## β-iron monoboride (Pnma), +2% biaxial strain in the (001) plane, other dimensions held
revPBE results
electronic DOS in a window of about ±0.2 eV centered on the Fermi energy: 0.838 states/eV per atom
DOS spin polarization near EF: -50.29 %
max. atomic spin moment ms: 1.372 μ_B
lab value: unstrained FeB (Pnma): ordered moment 1.1 μB (for Fe, 4 K, magnetisation)